First-principles data

SevenNet-0 (machine-learned potential) run on CdZn3STe3 (Pmm2) finished: mean atomic volume = 28.6 A^3/atom
r2SCAN+rVV10 run on NiZr₂S₄ (Cm) finished: mean atomic volume = 19.1 A^3/atom
PBEsol run on NbLa₃O₇ (Cmcm) finished: mean atomic volume = 14.6 A^3/atom; vs lab value: volume 15.01 Å³/atom (diffraction)
N12 run on Al₄Co₃FeMn₄ (I4mm) finished: mean atomic volume = 11.2 A^3/atom
PBEsol run on Y3BiO4Se2 (Amm2) finished: mean atomic volume = 17.4 A^3/atom
HSE06 run on Ga₄P₂SbAs (Pm) finished: mean atomic volume = 22.9 A^3/atom
PET-OMat-S (machine-learned potential) run on ZnPtRhTi (I-4m2) finished: mean atomic volume = 14.6 A^3/atom
SevenNet-0 (machine-learned potential) run on Zn₅PtLa₆ (Cmmm) finished: mean atomic volume = 26.3 A^3/atom
PBEsol run on IrSc₅LuO₁₂ (P1) finished: mean atomic volume = 11.4 A^3/atom
r2SCAN run on InNi₆V (P4/mmm) finished: mean atomic volume = 11.7 A^3/atom
HSE06 run on Pb2Cd2S3Te (Cm) finished: mean atomic volume = 26.3 A^3/atom
r2SCAN run on NiCo₂PtGe₄ (Pm) finished: mean atomic volume = 13.9 A^3/atom
PBEsol run on ordered Sc₂Te₂.₅Se₀.₅ (C2) finished: mean atomic volume = 28.1 A^3/atom
PET-OMat-S (machine-learned potential) run on Sn₂Au₄La₃ (C2/m) finished: mean atomic volume = 25.7 A^3/atom
LDA run on Ni₂CuTi₅ (I4/mmm) finished: mean atomic volume = 13.4 A^3/atom
MACE-MPA-0 (machine-learned potential) run on RhRb₄O₄ (C2/m) finished: mean atomic volume = 22.4 A^3/atom
PBEsol run on Al₂Ni₃Co₂ (C2/m) finished: mean atomic volume = 11.1 A^3/atom
MACE-MPA-0 (machine-learned potential) run on Sn3PtTe8 (P-3m1) finished: mean atomic volume = 29.8 A^3/atom
PET-MAD-S 1.6 (machine-learned potential) run on Cd4Sn3GeAs8 (C2) finished: mean atomic volume = 27.6 A^3/atom
r2SCAN run on HgMgSi₂As₄ (Ama2) finished: mean atomic volume = 24.0 A^3/atom
PBEsol run on HgAg₂I₄ (I-42m) finished: mean atomic volume = 36.1 A^3/atom; vs lab value: HgAg2I4 (I-4): volume 36.01 Å³/atom (diffraction)
PET-OMAD-S (machine-learned potential) run on SnBa₃Te₄ (Pmm2) finished: mean atomic volume = 39.9 A^3/atom
HSE06 run on CoMnTi₄ (P2/m) finished: mean atomic volume = 14.1 A^3/atom
PET-OMat-S (machine-learned potential) run on Sc4CoNi3 (P4/mmm) finished: mean atomic volume = 15.7 A^3/atom
HSE06+D3 run on Sr₂SeI₂ (C2/m) finished: mean atomic volume = 39.5 A^3/atom
PBEsol run on AgCu₅O₂ (Cm) finished: mean atomic volume = 11.6 A^3/atom
r2SCAN run on ordered Tl₂S₀.₅Se₀.₅ (C2/m) finished: mean atomic volume = 32.6 A^3/atom
r2SCAN0 run on chalcopyrite BeSiP₂ finished: mean atomic volume = 16.5 A^3/atom
r2SCAN run on Cu₂Ba₂S₃O (Fmmm) finished: mean atomic volume = 22.2 A^3/atom
r2SCAN+D3(BJ)-ATM run on β-Be₃N₂ finished: mean atomic volume = 6.7 A^3/atom; vs lab value: Be3N2 (Ia-3): volume 6.75 Å³/atom (diffraction)
HSE06 run on ordered GaP₀.₂As₀.₈ (I-4m2) finished: mean atomic volume = 22.4 A^3/atom
PBEsol run on Al₃GaMg₂O₈ (R3m) finished: mean atomic volume = 9.6 A^3/atom